Simulation summary

| crystal | space group | system | lab value | functional | remark | result |
|---|---|---|---|---|---|---|
| Co<sub>2</sub>AlSi<sub>2</sub> | P-3m1 | Au<sub>Al</sub> defect, 1 in 6 | - | DFT-HSE06 | doubtful: it includes the strain energy of another functional's geometry | ΔE<sub>sub</sub> 2.78 eV |
| Ba<sub>3</sub>Cu<sub>3</sub>Si<sub>2</sub> | R-3m | neutral Ba<sub>Cu</sub> defect, 32-atom cell | - | DFT-HSE06 | - | electronic DOS in a window of about ±0.4 eV centered on the Fermi energy 0.424 states/eV per atom |
| B<sub>5</sub>N<sub>3</sub>PAs | Imm2 | Si<sub>P</sub> defect, 1 in 5 | - | DFT-r2SCAN | - | cell parameter a 2.846 Å; cell length b 2.868 Å; c 20.40 Å; ⟨d<sub>NN</sub>⟩ (dopant site, 4-fold coordination) 1.915 Å; relative change in volume per atom 0.007 % |
| In4AlAsSb4 | Imm2 | (100) surface, 9.0 Å film | - | HISS | - | calculated E<sub>gap</sub> 1.47 eV |
| Sc<sub>3</sub>IrO<sub>6</sub> | R-3 | neutral V<sub>Ir</sub> defect (site 1 of 2), 40-atom cell | - | DFT-r2SCAN | doubtful: two programs disagree under PBEsol | calculated maximum gap around the Fermi energy 2.453 eV |
| CsRbCdPb | Ama2 | - | - | TPSS | doubtful: it includes the strain energy of another functional's geometry | mixing enthalpy with respect to Cmcm Cs<sub>2</sub>CdPb and Cmcm Rb<sub>2</sub>CdPb 1.986 meV atom⁻¹ |
| Te<sub>2</sub>Se | R3m | 2D form, 2 layers | - | HSE06+D3(BJ) | doubtful | electron affinity (EA) 5.29 eV |
| wurtzite-stannite Cu<sub>2</sub>HgSiS<sub>4</sub> | - | - | - | DFT-HSE06 | - | calculated maximum gap around the Fermi energy 1.689 eV; calculated ε(lowest unoccupied) − ε(highest occupied) 1.689 eV |
| germanous oxide | Pca2<sub>1</sub> | 2D form, 2 layers | - | HSEsol | - | calculated E<sub>gap</sub> 3.15 eV |
| Ag<sub>9</sub>In<sub>5</sub> | P3m1 | Al<sub>In</sub> defect (site 2 of 5), 20% Al | - | DFT-PBEsol | - | electronic DOS in a window of about ±0.4 eV centered on the Fermi energy 0.316 states/eV per atom |
| CsKIn3 | I4/mmm | - | - | LDA+SOC | doubtful: the cell and its end members may not have kept one structure | mixing enthalpy with respect to I4/mmm Cs<sub>2</sub>In<sub>3</sub> and I4/mmm K<sub>2</sub>In<sub>3</sub> 14.63 meV atom⁻¹ |
| InAl3N4 | Pm | neutral N vacancy (site 4 of 8), 32-atom cell | - | r2SCAN+D3(BJ) | - | net spin magnetisation per cell 1 Bohr magnetons; maximum site-projected spin moment 0.058 Bohr magnetons |
| Sc<sub>2</sub>RuPd | P4/mmm | - | - | DFT-PBEsol | - | electronic DOS in a window of about ±0.2 eV centered on the Fermi energy 0.307 states/eV per atom; average v<sub>F</sub> 4.955 10⁵ m/s; G<sub>Hill</sub> 62.64 GPa; VRH Young's modulus 163.8 GPa; elastic stiffness constant C<sub>11</sub> 245.7 GPa; elastic stiffness constant C<sub>12</sub> 92.47 GPa |
| Cu<sub>3</sub>Nb<sub>2</sub>O<sub>8</sub> | P-1 | Zn<sub>Nb</sub> defect, 1 in 4 | Cu3Nb2O8 (P-1): band gap = 2.5 eV (film, 145 nm, 295 K, UV-vis absorption edge) | GW (G0W0@r2SCAN) | not the ground state | calculated maximum gap around the Fermi energy 1.492 eV; calculated ε(lowest unoccupied) − ε(highest occupied) 1.492 eV |
| Pd<sub>14</sub>AuBi | P4/mmm | neutral Bi<sub>Pd</sub> defect (site 5 of 5), 32-atom cell | - | r2SCAN+SOC | - | electronic DOS in a window of about ±0.4 eV centered on the Fermi energy 1.092 states/eV per atom |
| Cs3KIn6 | I-4m2 | - | - | r2SCANh+SOC | - | calculated E<sub>gap</sub> 0.47 eV |
| Mg<sub>2</sub>Hg<sub>3</sub>S<sub>4</sub>Se | I-4m2 | - | - | PET-OMAD-S+D3(BJ) (machine-learned potential) | - | cell volume per atom 24.1 Å3/atom |
| K2SrSnCl6 | R3 | neutral Li interstitial, 30-atom cell | - | DFT (LDA) | - | net spin magnetisation per cell 1 Bohr magnetons; maximum site-projected spin moment 0.238 Bohr magnetons |
| MgZn<sub>2</sub>F<sub>6</sub> (10-10) surface | P-31m | 8.8 Å film | - | DFT-r2SCAN | - | electron affinity (EA) 2.99 eV |
| Y4BSeS2 | Cmmm | - | - | DFT-PBEsol | - | cell volume per atom 20.7 Å3/atom |
| cubic BaSnO3 | Pm-3m | Y substituting for Sn, 1 in 8 | - | DFT-r2SCAN | - | cell parameter a 4.170 Å; ⟨d<sub>NN</sub>⟩ (dopant site, 6-fold coordination) 2.190 Å; relative change in volume per atom 2.842 % |
| PdS | P63/mmc | - | PdS (P42/m): band gap = 1.6 eV (approximate, n-type) | DFT-PBEsol | - | calculated E<sub>gap</sub> 0.00 eV |
| MnCr<sub>2</sub>O<sub>8</sub> | P-3 | 2D form, 1 layer | - | DFT-r2SCAN | - | m<sub>e</sub>* 2.45 mₑ |
| Ba2Pt5Ga4 | Fmmm | Al substituting for Ga, 1 in 12 | - | DFT-PBEsol | - | electronic DOS in a window of about ±0.4 eV centered on the Fermi energy 0.376 states/eV per atom |
| scandium digermanide | C2/c | - | - | r2SCAN+SOC | - | electronic DOS in a window of about ±0.4 eV centered on the Fermi energy 0.381 states/eV per atom |
| Ga5PAs2Sb2 | P1 | - | - | DFT-r2SCAN | - | calculated maximum gap around the Fermi energy 0.570 eV; calculated ε(lowest unoccupied) − ε(highest occupied) 0.570 eV |
| La<sub>6</sub>As<sub>3</sub>BiSb<sub>2</sub> | C2/m | - | - | BEEF-vdW | - | electronic DOS in a window of about ±0.4 eV centered on the Fermi energy 0.181 states/eV per atom |
| WMoRu<sub>5</sub>Co | Amm2 | Pd<sub>Co</sub> defect, 1 in 4 | - | BLYP | doubtful: it includes the strain energy of another functional's geometry | ΔE<sub>sub</sub> 0.03 eV |
| K2NiF4-type Ba<sub>2</sub>ZrO<sub>4</sub> | - | Ca<sub>Zr</sub> defect, 1 in 5 | - | TM | doubtful: it includes the strain energy of another functional's geometry | ΔE<sub>sub</sub> 6.79 eV |
| Cd<sub>5</sub>ZnSe<sub>6</sub> (10-10) surface | P31m | 6.4 Å film | - | DFT (LDA) | doubtful: it includes the strain energy of another functional's geometry | specific surface energy 0.50 J/m2 |
| PdTe<sub>4</sub> | Pmna | Se<sub>Te</sub> defect (4-fold site), 1 in 32 | - | r2SCAN+D3(BJ) | - | electronic DOS in a window of about ±0.4 eV centered on the Fermi energy 0.470 states/eV per atom |
| LiBa<sub>3</sub>Nb<sub>2</sub>O<sub>9</sub> | P-3m1 | neutral Li<sub>Ba</sub> defect (site 1 of 2), 45-atom cell, from the pure elements | - | DFT-r2SCAN | - | formation enthalpy 5.51 eV |